[HSE06] TiZnLa2O6 (space group #14): calculated energy gap = 4.7 eV [measured: band gap = 3.9 eV (powder, diffuse reflectance)]
[evGW0] K2PtCl6-type ZrRb2Cl6: calculated energy gap = 6.9 eV
[HSE06] Sr5Ta4O15 (space group P-3c1): calculated energy gap = 4.9 eV [measured: Sr5Ta4O15 (P-3m1): band gap = 4.75 eV (powder)]
[r2SCAN] Zr2N2Te (space group #15): calculated energy gap = 1.1 eV
[HSE06] Sc2CaS4 (space group #62): calculated energy gap = 2.3 eV
[HSE06] Ga3Sc2Lu3O12 (space group #230): calculated energy gap = 5.5 eV
[r2SCAN+U] MnNiMg2O4 (space group #123): calculated energy gap = 1.6 eV
[HSE06] AlCuSeS (space group #24): calculated energy gap = 2.6 eV